Computed values

| Crystal | Space group | Theory | Result | measured |
|---|---|---|---|---|
| chalcopyrite CdGeP2 | - | Boltzmann equation in the hybrid HSE06 | proportion of lattice thermal conductivity due to interband phonon tunnelling at 300 K (Boltzmann transport, HSE06) 0.80 %; κL,max/κL,min at 300 K (HSE06, BTE) 1.00; smallest eigenvalue of κ_lat (HSE06, phonon BTE, T = 300 K) 15.50 W/(m·K); mean frequency-normalised phonon linewidth at 300 K from HSE06 Boltzmann transport 0.65 %; average lattice thermal conductivity at 300 K (HSE06) 15.5 W/(m·K) | thermal conductivity = 11 W/(m K) (300 K) |
| Ca2PbSi3O9 | P-1 | Boltzmann equation in the hybrid HSE06 | proportion of lattice thermal conductivity due to interband phonon tunnelling at 300 K (Boltzmann transport, HSE06) 22.73 %; κL,max/κL,min at 300 K (HSE06, BTE) 1.46; smallest eigenvalue of κ_lat (HSE06, phonon BTE, T = 300 K) 1.49 W/(m·K); HSE06 average phonon linewidth-to-frequency ratio at 300 K 2.6 %; average lattice thermal conductivity at 300 K (HSE06) 1.72 W/(m·K) | - |
| rhombohedral LaAlO3 | R-3c | Boltzmann equation in the hybrid HSE06 | proportion of lattice thermal conductivity due to interband phonon tunnelling at 300 K (Boltzmann transport, HSE06) 7.80 %; κL,max/κL,min at 300 K (HSE06, BTE) 1.29; smallest eigenvalue of κ_lat (HSE06, phonon BTE, T = 300 K) 8.38 W/(m·K); mean frequency-normalised phonon linewidth at 300 K from HSE06 Boltzmann transport 2.18 %; direction-averaged lattice thermal conductivity κ_lat at 300 K from the HSE06 phonon BTE 9.19 W/(m·K); average lattice thermal conductivity at 300 K for a grain size of 20 nm (HSE06) 6.14 W/(m·K) | thermal conductivity = 0.32 W/(cm K), or 32 W/(m K) (single crystal, substrate at superconducting YBCO bolometer operating temperature) |
| LiNi2O4 | Imma | Boltzmann equation in the hybrid HSE06 | proportion of lattice thermal conductivity due to interband phonon tunnelling at 300 K (Boltzmann transport, HSE06) 1.20 %; HSE06 average phonon linewidth-to-frequency ratio at 300 K 0.6 % | - |
| Ba3In2P4 | C2/c | Boltzmann equation in the hybrid HSE06 | proportion of lattice thermal conductivity due to interband phonon tunnelling at 300 K (Boltzmann transport, HSE06) 10.72 %; κL,max/κL,min at 300 K (HSE06, BTE) 1.22; smallest eigenvalue of the HSE06 κl tensor at 300 K 1.12 W/(m·K); mean frequency-normalised phonon linewidth at 300 K from HSE06 Boltzmann transport 2.32 %; direction-averaged lattice thermal conductivity κ_lat at 300 K from the HSE06 phonon BTE 1.26 W/(m·K) | - |
| ZnInON | Pca2_1 | Boltzmann equation in the hybrid HSE06 | proportion of lattice thermal conductivity due to interband phonon tunnelling at 300 K (Boltzmann transport, HSE06) 1.00 %; κL,max/κL,min at 300 K (HSE06, BTE) 1.20; smallest eigenvalue of κ_lat (HSE06, phonon BTE, T = 300 K) 24.86 W/(m·K); mean frequency-normalised phonon linewidth at 300 K from HSE06 Boltzmann transport 0.89 %; average lattice thermal conductivity at 300 K (HSE06) 27.2 W/(m·K) | - |
| baddeleyite-type NbON | P2_1/c | Boltzmann equation in the hybrid HSE06 | proportion of lattice thermal conductivity due to interband phonon tunnelling at 300 K (Boltzmann transport, HSE06) 1.85 %; κL,max/κL,min at 300 K (HSE06, BTE) 1.07; smallest eigenvalue of κ_lat (HSE06, phonon BTE, T = 300 K) 19.73 W/(m·K); mean frequency-normalised phonon linewidth at 300 K from HSE06 Boltzmann transport 0.99 %; direction-averaged lattice thermal conductivity κ_lat at 300 K from the HSE06 phonon BTE 20.56 W/(m·K); average lattice thermal conductivity at 300 K for a grain size of 20 nm (HSE06) 7.46 W/(m·K) | - |
| La2W2O9 | P-1 | Boltzmann equation in the hybrid HSE06 | proportion of lattice thermal conductivity due to interband phonon tunnelling at 300 K (Boltzmann transport, HSE06) 22.73 %; κL,max/κL,min at 300 K (HSE06, BTE) 1.67; smallest eigenvalue of the HSE06 κl tensor at 300 K 1.50 W/(m·K); mean frequency-normalised phonon linewidth at 300 K from HSE06 Boltzmann transport 2.93 %; direction-averaged lattice thermal conductivity κ_lat at 300 K from the HSE06 phonon BTE 1.96 W/(m·K) | - |
| CaThV2O8 | I-4m2 | Boltzmann equation in the hybrid HSE06 | proportion of lattice thermal conductivity due to interband phonon tunnelling at 300 K (Boltzmann transport, HSE06) 4.82 %; κL,max/κL,min at 300 K (HSE06, BTE) 1.28; smallest eigenvalue of κ_lat (HSE06, phonon BTE, T = 300 K) 5.45 W/(m·K); mean frequency-normalised phonon linewidth at 300 K from HSE06 Boltzmann transport 2.18 %; average lattice thermal conductivity at 300 K (HSE06) 6 W/(m·K) | - |
| HgSn(BO3)2 | R-3 | Boltzmann equation in the hybrid HSE06 | proportion of lattice thermal conductivity due to interband phonon tunnelling at 300 K (Boltzmann transport, HSE06) 3.60 %; κL,max/κL,min at 300 K (HSE06, BTE) 1.77; smallest eigenvalue of the HSE06 κl tensor at 300 K 3.90 W/(m·K); mean frequency-normalised phonon linewidth at 300 K from HSE06 Boltzmann transport 1.39 %; direction-averaged lattice thermal conductivity κ_lat at 300 K from the HSE06 phonon BTE 5.89 W/(m·K) | - |
| boron subarsenide (B6As) | - | Boltzmann equation in the hybrid HSE06 | proportion of lattice thermal conductivity due to interband phonon tunnelling at 300 K (Boltzmann transport, HSE06) 0.00 %; κL,max/κL,min at 300 K (HSE06, BTE) 1.23; smallest eigenvalue of κ_lat (HSE06, phonon BTE, T = 300 K) 132.22 W/(m·K); mean frequency-normalised phonon linewidth at 300 K from HSE06 Boltzmann transport 0.20 %; average lattice thermal conductivity at 300 K (HSE06) 152.9 W/(m·K) | thermal conductivity = 1.2 W/(cm K) (boron carbide type, rhombohedral, 300 K, crystal orientation not reported) |
| alpha-MnO2 | - | Boltzmann equation in the hybrid HSE06 | proportion of lattice thermal conductivity due to interband phonon tunnelling at 300 K (Boltzmann transport, HSE06) 0.37 %; mean frequency-normalised phonon linewidth at 300 K from HSE06 Boltzmann transport 0.47 % | - |
| pyrite-type ZnSe2 | - | Boltzmann equation in the hybrid HSE06 | proportion of lattice thermal conductivity due to interband phonon tunnelling at 300 K (Boltzmann transport, HSE06) 20.46 %; κL,max/κL,min at 300 K (HSE06, BTE) 1.00; smallest eigenvalue of κ_lat (HSE06, phonon BTE, T = 300 K) 1.49 W/(m·K); HSE06 average phonon linewidth-to-frequency ratio at 300 K 5.5 %; average lattice thermal conductivity at 300 K (HSE06) 1.49 W/(m·K) | - |
| Ca2BiMnO6 | Cmc2_1 | Boltzmann equation in the hybrid HSE06 | proportion of lattice thermal conductivity due to interband phonon tunnelling at 300 K (Boltzmann transport, HSE06) 20.01 %; mean frequency-normalised phonon linewidth at 300 K from HSE06 Boltzmann transport 3.95 % | - |
| CuGa2AsTe2 | I-4m2 | Boltzmann equation in the hybrid HSE06 | proportion of lattice thermal conductivity due to interband phonon tunnelling at 300 K (Boltzmann transport, HSE06) 0.59 %; κL,max/κL,min at 300 K (HSE06, BTE) 1.82; smallest eigenvalue of the HSE06 κl tensor at 300 K 7.60 W/(m·K); mean frequency-normalised phonon linewidth at 300 K from HSE06 Boltzmann transport 0.76 %; direction-averaged lattice thermal conductivity κ_lat at 300 K from the HSE06 phonon BTE 11.77 W/(m·K) | - |
| Na2Se2O7 | P-1 | Boltzmann equation in the hybrid HSE06 | proportion of lattice thermal conductivity due to interband phonon tunnelling at 300 K (Boltzmann transport, HSE06) 38.00 %; κL,max/κL,min at 300 K (HSE06, BTE) 1.68; smallest eigenvalue of κ_lat (HSE06, phonon BTE, T = 300 K) 0.62 W/(m·K); mean frequency-normalised phonon linewidth at 300 K from HSE06 Boltzmann transport 7.60 %; average lattice thermal conductivity at 300 K (HSE06) 0.85 W/(m·K) | - |
| MnGa2Se4 | I-42m | Boltzmann equation in the hybrid HSE06 | proportion of lattice thermal conductivity due to interband phonon tunnelling at 300 K (Boltzmann transport, HSE06) 1.00 %; mean frequency-normalised phonon linewidth at 300 K from HSE06 Boltzmann transport 0.82 % | - |
| FeB2 | Pnma | Boltzmann equation in the hybrid HSE06 | proportion of lattice thermal conductivity due to interband phonon tunnelling at 300 K (Boltzmann transport, HSE06) 0.42 %; lattice thermal conductivity anisotropy κ_max/κ_min at 300 K (HSE06) 1.09; smallest eigenvalue of the HSE06 κl tensor at 300 K 52.63 W/(m·K); HSE06 average phonon linewidth-to-frequency ratio at 300 K 0.4 %; direction-averaged lattice thermal conductivity κ_lat at 300 K from the HSE06 phonon BTE 54.99 W/(m·K) | - |
| Y3VO6 | R-3 | Boltzmann equation in the hybrid HSE06 | proportion of lattice thermal conductivity due to interband phonon tunnelling at 300 K (Boltzmann transport, HSE06) 6.40 %; HSE06 average phonon linewidth-to-frequency ratio at 300 K 1.8 % | - |
| SrIn2O4 | Pnma | Boltzmann equation in the hybrid HSE06 | proportion of lattice thermal conductivity due to interband phonon tunnelling at 300 K (Boltzmann transport, HSE06) 6.84 %; κL,max/κL,min at 300 K (HSE06, BTE) 2.10; smallest eigenvalue of κ_lat (HSE06, phonon BTE, T = 300 K) 4.56 W/(m·K); mean frequency-normalised phonon linewidth at 300 K from HSE06 Boltzmann transport 2.22 %; average lattice thermal conductivity at 300 K (HSE06) 6.4 W/(m·K) | - |
| FeAl3 | P4_2/mnm | Boltzmann equation in the hybrid HSE06 | proportion of lattice thermal conductivity due to interband phonon tunnelling at 300 K (Boltzmann transport, HSE06) 3.74 %; κL,max/κL,min at 300 K (HSE06, BTE) 1.24; smallest eigenvalue of κ_lat (HSE06, phonon BTE, T = 300 K) 8.92 W/(m·K); mean frequency-normalised phonon linewidth at 300 K from HSE06 Boltzmann transport 0.97 %; average lattice thermal conductivity at 300 K (HSE06) 10.34 W/(m·K) | FeAl3 (C2/m): thermal conductivity = 7.95 W/(m K) (thin reaction layer between steel and cast Al) |
| MgCd4O5 | P3m1 | Boltzmann equation in the hybrid HSE06 | proportion of lattice thermal conductivity due to interband phonon tunnelling at 300 K (Boltzmann transport, HSE06) 2.53 %; κL,max/κL,min at 300 K (HSE06, BTE) 2.06; smallest eigenvalue of κ_lat (HSE06, phonon BTE, T = 300 K) 6.50 W/(m·K); mean frequency-normalised phonon linewidth at 300 K from HSE06 Boltzmann transport 1.07 %; average lattice thermal conductivity at 300 K (HSE06) 11.1 W/(m·K) | - |
| In2AlN3 | Cmc2_1 | Boltzmann equation in the hybrid HSE06 | proportion of lattice thermal conductivity due to interband phonon tunnelling at 300 K (Boltzmann transport, HSE06) 0.16 %; κL,max/κL,min at 300 K (HSE06, BTE) 1.18; smallest eigenvalue of κ_lat (HSE06, phonon BTE, T = 300 K) 47.77 W/(m·K); mean frequency-normalised phonon linewidth at 300 K from HSE06 Boltzmann transport 0.36 %; average lattice thermal conductivity at 300 K (HSE06) 52.8 W/(m·K) | - |
| Sc3BO6 | Cmc2_1 | Boltzmann equation in the hybrid HSE06 | proportion of lattice thermal conductivity due to interband phonon tunnelling at 300 K (Boltzmann transport, HSE06) 12.15 %; mean frequency-normalised phonon linewidth at 300 K from HSE06 Boltzmann transport 1.89 %; average lattice thermal conductivity at 300 K (HSE06) 5.33 W/(m·K) | - |
| NiAsO4 | I4_1md | Boltzmann equation in the hybrid HSE06 | proportion of lattice thermal conductivity due to interband phonon tunnelling at 300 K (Boltzmann transport, HSE06) 5.51 %; mean frequency-normalised phonon linewidth at 300 K from HSE06 Boltzmann transport 2.96 % | - |
| Ca3TaN3 | Cmcm | Boltzmann equation in the hybrid HSE06 | proportion of lattice thermal conductivity due to interband phonon tunnelling at 300 K (Boltzmann transport, HSE06) 5.02 %; κL,max/κL,min at 300 K (HSE06, BTE) 1.39; smallest eigenvalue of κ_lat (HSE06, phonon BTE, T = 300 K) 4.57 W/(m·K); mean frequency-normalised phonon linewidth at 300 K from HSE06 Boltzmann transport 2.06 %; average lattice thermal conductivity at 300 K (HSE06) 5.45 W/(m·K) | - |
| chalcopyrite ZnSnP2 | I-42d | Boltzmann equation in the hybrid HSE06 | proportion of lattice thermal conductivity due to interband phonon tunnelling at 300 K (Boltzmann transport, HSE06) 0.53 %; κL,max/κL,min at 300 K (HSE06, BTE) 1.05; smallest eigenvalue of κ_lat (HSE06, phonon BTE, T = 300 K) 37.24 W/(m·K); mean frequency-normalised phonon linewidth at 300 K from HSE06 Boltzmann transport 0.36 %; average lattice thermal conductivity at 300 K (HSE06) 37.8 W/(m·K) | thermal conductivity = 4.2 W/(m K) (polycrystal, 300 K, flash thermal diffusivity) |
| Li2CdSnS4 | Pmn21 | Boltzmann equation in the hybrid HSE06 | proportion of lattice thermal conductivity due to interband phonon tunnelling at 300 K (Boltzmann transport, HSE06) 1.87 %; κL,max/κL,min at 300 K (HSE06, BTE) 2.31; smallest eigenvalue of κ_lat (HSE06, phonon BTE, T = 300 K) 3.53 W/(m·K); mean frequency-normalised phonon linewidth at 300 K from HSE06 Boltzmann transport 1.37 %; average lattice thermal conductivity at 300 K (HSE06) 6 W/(m·K) | - |
| Li7NbO6 | R3 | Boltzmann equation in the hybrid HSE06 | proportion of lattice thermal conductivity due to interband phonon tunnelling at 300 K (Boltzmann transport, HSE06) 24.31 %; κL,max/κL,min at 300 K (HSE06, BTE) 1.38; smallest eigenvalue of κ_lat (HSE06, phonon BTE, T = 300 K) 3.05 W/(m·K); mean frequency-normalised phonon linewidth at 300 K from HSE06 Boltzmann transport 5.34 %; average lattice thermal conductivity at 300 K (HSE06) 3.44 W/(m·K) | - |
| ScAsO3 | R3m | Boltzmann equation in the hybrid HSE06 | proportion of lattice thermal conductivity due to interband phonon tunnelling at 300 K (Boltzmann transport, HSE06) 1.03 %; κL,max/κL,min at 300 K (HSE06, BTE) 1.44; smallest eigenvalue of κ_lat (HSE06, phonon BTE, T = 300 K) 9.69 W/(m·K); mean frequency-normalised phonon linewidth at 300 K from HSE06 Boltzmann transport 1.91 %; average lattice thermal conductivity at 300 K (HSE06) 12.51 W/(m·K) | - |
| Mg3HgTe4 | P-43m | Boltzmann equation in the hybrid HSE06 | proportion of lattice thermal conductivity due to interband phonon tunnelling at 300 K (Boltzmann transport, HSE06) 2.89 %; κL,max/κL,min at 300 K (HSE06, BTE) 1.00; smallest eigenvalue of κ_lat (HSE06, phonon BTE, T = 300 K) 3.01 W/(m·K); mean frequency-normalised phonon linewidth at 300 K from HSE06 Boltzmann transport 1.60 %; average lattice thermal conductivity at 300 K (HSE06) 3 W/(m·K) | - |
| YbTe | Fm-3m | Boltzmann equation in the hybrid HSE06 | proportion of lattice thermal conductivity due to interband phonon tunnelling at 300 K (Boltzmann transport, HSE06) 0.55 %; κL,max/κL,min at 300 K (HSE06, BTE) 1.00; smallest eigenvalue of κ_lat (HSE06, phonon BTE, T = 300 K) 6.97 W/(m·K); mean frequency-normalised phonon linewidth at 300 K from HSE06 Boltzmann transport 1.00 %; average lattice thermal conductivity at 300 K (HSE06) 7 W/(m·K) | thermal conductivity = 2.01 W/(m K) (300 K, lattice part, approximate) |